When o-HfO₂ (Pca2₁, no. 29) (+0.8% biaxial strain in the (010) plane) is calculated with PBEsol, the harmonic average of the effective mass of holes over crystal directions is 2.018 m_0, the strain-induced change in total energy is 1.646 meV atom⁻¹ and the average of the two in-plane principal stresses (tension taken as positive) is 3.292 GPa.
When an isolated sheet of S₃Sb₂ (+2.25% biaxial strain in its plane) is calculated with HSE06@PBE, the ionization energy is 5.78 eV.
When Ni₂Sb₂Sr (P4̄m2, no. 115) is calculated with LDA, the heat of formation is -0.08 eV per atom.
When Ge₇Sn (P4̄3m, no. 215) is calculated with GFN1-xTB (tight binding), the V/N is 25.2 Å3/atom.
When Cs₂F₆InRb (Fm3̄m, no. 225) (-4.5% uniaxial strain along [111], other dimensions held) is calculated with PBEsol (remark: doubtful), the harmonic average of the effective mass of holes over crystal directions is 1.611 m_0.
When β-quartz O₂Si is calculated with LDA, the V/N is 13.4 Å3/atom. Experiment gives it a volume of 13.23 Å³/atom (diffraction).
We ran PBE on a sheet of HgBiSe2S and found that its E_vac − E_CBM is 4.46 eV.
We ran LAK on PbSi₅Sn₂ (Pm, no. 6) (+3.6% biaxial strain in the (001) plane, other dimensions held) and found that its near-Fermi-level density of states (DOS, window half-width ≈ 0.2 eV) is 0.012 states/eV per atom.